Computed values

Within PET-OMat-S (machine-learned potential), monoclinic ordered Sc₂P₀.₅As₀.₅Bi in P2/m is found to have an enthalpy of formation of -1.02 eV per atom.

cubic FeRhCoSi in F4̄3m was studied in SCAN+rVV10, where its average DOS within approximately ±0.2 eV of the Fermi level equals 0.656 states/eV per atom, its mean carrier speed at the Fermi energy equals 3.587 10⁵ m/s, its spin polarization near the Fermi level equals -51.27 % and its highest spin moment of any atom equals 3.208 μ_B.

Within DFT-HSE06, orthorhombic Ge₂Sn₄SiC in Amm2 is found to have an average DOS within approximately ±0.4 eV of the Fermi level of 0.130 states/eV per atom, a GH of 37.70 GPa, an E_Hill of 94.50 GPa, a frequency of the highest optical mode at Γ in the computed cell of 515.3 cm^-1, a Hill-averaged Poisson ratio of 0.253 and a longitudinal wave velocity of the polycrystalline aggregate of 4.556 km s⁻¹.

Within LDA (VWN), trigonal GeSSe in P3̄m1 (using the HfSSe cell parameters) (remark: doubtful: the gap is so narrow that the bands may be crossed or inverted) is found to have a calculated min. direct gap of 0.230 eV.

Within DFT-r2SCAN, tetragonal Na₄GaBr₅ in I4/m (remark: without LO-TO splitting) is found to have a top zone-centre optical mode of 165 cm^-1.

Within HISS+SOC, triclinic SAt in P1̄ is found to have a calculated band gap of 2.20 eV.

monoclinic AgZn₂AlSO₃ in Cm was studied in DFT-PBEsol, where its longitudinal wave velocity of the polycrystalline aggregate equals 5.350 km s⁻¹, its aggregate shear-wave velocity VS equals 2.319 km s⁻¹ and its Debye temperature from elastic wave velocities equals 326.0 K.

Within DFT-PBEsol, NaLa2TaO6 in R3 is found to have an enthalpy of formation of -3.10 eV per atom.

Within r²SCAN+rVV10, orthorhombic dicobalt nitride in Pnnm is found to have a cell volume per atom of 8.8 Å³ per atom. When it is measured, the volume is 9.52 Å³/atom (diffraction).

Within DFT-r2SCAN, orthorhombic Cs₂CdS₂ in Ibam ((010)-plane biaxial strain: +1.6%, cell clamped out of plane) (remark: without LO-TO splitting) is found to have a top zone-centre optical mode of 261 cm^-1.

Within DFT-r2SCAN, rhombohedral potassium niobate in R3m (under uniaxial strain of +0.5% in the [11̄00] direction) (remark: doubtful: the cells may differ in a second way, such as a distortion that only some of them made, so their differences needn't come from the stated change; without LO-TO splitting) is found to have a top zone-centre optical mode of 593 cm^-1. In experiments on unstrained KNbO3 (R3m), the highest zone-centre phonon is 600 cm⁻¹ (A1(TO) frequency).

Within GW (G0W0 from r²SCAN), monoclinic HfPt₂Se₅Te in Cm is found to have a calculated band gap of 1.23 eV.